Computed values

| crystal | symmetry | case | theory | remark | result | measured |
|---|---|---|---|---|---|---|
| LuAlTa2O8 | Cmmm | on the lattice of ScAlTa2O8 | mBEEF | - | computed smallest direct gap 2.924 eV | - |
| MoZrSnSe6 | R3, no. 146 | - | HISS+SOC | doubtful: the gap is so narrow that the bands may be crossed or inverted | computed smallest direct gap 0.137 eV | - |
| RbPtO6I | P312 | - | r²SCAN+D3(BJ)-ATM | - | computed smallest direct gap 2.627 eV | - |
| Cu2Ga2SeTe3 | C2, no. 5 | under biaxial strain of -3.6% in the (001) plane, other dimensions fixed | DD-r²SCANH | - | computed smallest direct gap 1.476 eV | - |
| LaLiSTe | R-3m, no. 166 | - | HSE06 hybrid DFT | - | computed smallest direct gap 3.307 eV | - |
| GaAsS4 | I-4 | on the lattice of InAsS4 | r2SCAN meta-GGA | - | computed smallest direct gap 2.454 eV | - |
| MgCd2HgSe4 | I-42m, no. 121 | under biaxial strain of -2.4% in the (001) plane | DD-r²SCANH | - | computed smallest direct gap 1.895 eV | - |
| Sr3SSe2 | P-3m1, no. 164 | uniaxial [1-100] strain of +1% | HISS | - | computed smallest direct gap 4.100 eV; energy relative to the unstrained cell 0.650 meV/atom; uniaxial stress, positive in tension 0.707 GPa | - |
| zinc-blende SiGe | F-43m, no. 216 | under biaxial strain of +2% in the (110) plane | SOGGA11-X | - | computed smallest direct gap 3.579 eV | - |
| Cd4SSe2Te | Amm2, no. 38 | - | DFT-LDA | doubtful: the gap is so narrow that the bands may be crossed or inverted | computed smallest direct gap 0.039 eV | - |
| MgCdS2 | R3m | -0.5% uniaxial strain along [0001] | r2SCAN meta-GGA | - | computed smallest direct gap 2.434 eV | - |
| InAl3P2Sb2 | R3m, no. 160 | under biaxial strain of +0.5% in the (0001) plane | r²SCAN0 | - | computed smallest direct gap 2.072 eV | - |
| Sc3AlN4 | Cmmm, no. 65 | under biaxial strain of -1.5% in the (001) plane, other dimensions fixed | HSE06 hybrid DFT | - | computed smallest direct gap 1.200 eV | - |
| CuCdGaS3 | Cm, no. 8 | under biaxial strain of -1.5% in the (001) plane | SCAN | - | computed smallest direct gap 0.535 eV | - |
| CaAl4As4Se | R3m | - | HSE06 hybrid DFT | - | computed smallest direct gap 1.903 eV | - |
| Zn5S2Se3 | Imm2, no. 44 | uniaxial [010] strain of -1.2% | r²SCAN+D3(BJ)-ATM+SOC | - | computed smallest direct gap 2.043 eV | ZnS0.4Se0.6 (alloy, F-43m): band gap = 2.83 eV (film, optical transmittance) |
| Mg4Se3Te | Cm, no. 8 | uniaxial [010] strain of -1% | HSE06 hybrid DFT | - | computed smallest direct gap 2.859 eV | - |
| InS (indium(II) sulfide) | Pnnm, no. 58 | under biaxial strain of -3.6% in the (100) plane, other dimensions fixed | HSE06 hybrid DFT | doubtful: the result may owe much to the strain of another method's geometry | computed smallest direct gap 2.743 eV | unstrained InS (orthorhombic, Pnnm): smallest direct gap = 2.58 eV (single crystal, 10 K, optical absorption) |
| In2Al5As4P3 | R3m | - | DFT (PBEsol) | - | computed smallest direct gap 0.967 eV | - |
| SrCo2P2 | P3221 | - | DFT (PBEsol) | doubtful: the gap is so narrow that the bands may be crossed or inverted | computed smallest direct gap 0.232 eV | - |
| ScInTe3 | P21/m, no. 11 | - | HSE06 hybrid DFT | - | computed smallest direct gap 1.265 eV | - |
| rocksaline MgMoN2 | - | under biaxial strain of +1% in the (0001) plane | HSE06 hybrid DFT | - | computed smallest direct gap 2.379 eV | - |
| α-elemental boron | R-3m, no. 166 | under 7.5 GPa pressure | HSE06 hybrid DFT | - | computed smallest direct gap 2.352 eV | B (amorphous): smallest direct gap = 2.08 eV (298 K, onset of direct absorption, tentative assignment, 0.37 um film, optical absorption) |
| ilmenite-type magnesium metasilicate | - | - | HSE12s | - | computed smallest direct gap 8.809 eV | MgSiO3 (enstatite, Pbca): band gap = 8.8 eV (300 K, normal-incidence specular reflectance) |
| YAgSe2 | P2/m | - | HSE06 hybrid DFT | - | computed smallest direct gap 2.525 eV | - |
| AgSO3 (silver dithionate) | P21/m, no. 11 | - | HSEsol | doubtful: this method may have relaxed the cell to another structure than the given one | computed smallest direct gap 3.422 eV | - |
| Ga4AlP3As2 | R3m, no. 160 | - | HSE06 hybrid DFT | - | computed smallest direct gap 2.048 eV | - |
| Ag2ZnSnS4 | Pc | - | DFT (PBEsol) | - | computed smallest direct gap 0.498 eV | - |
| AlB3N4 | P-4m2 | +3% uniaxial strain along [110] | GFN1-xTB (tight binding) | - | computed smallest direct gap 2.264 eV | - |
| InSBr (indium thiobromide) | P3m1, no. 156 | - | PBEsol+D3(BJ) | - | computed smallest direct gap 2.123 eV | - |
| CsLiPtF6 | P312 | - | r²SCAN+SOC | - | computed smallest direct gap 3.033 eV | - |
| Lu2BiAsO8 | C2, no. 5 | under biaxial strain of +1.2% in the (001) plane | HSE06 hybrid DFT | doubtful: the cells may differ in a second way, such as a distortion that only some of them made, so their differences needn't come from the stated change | computed smallest direct gap 3.065 eV | - |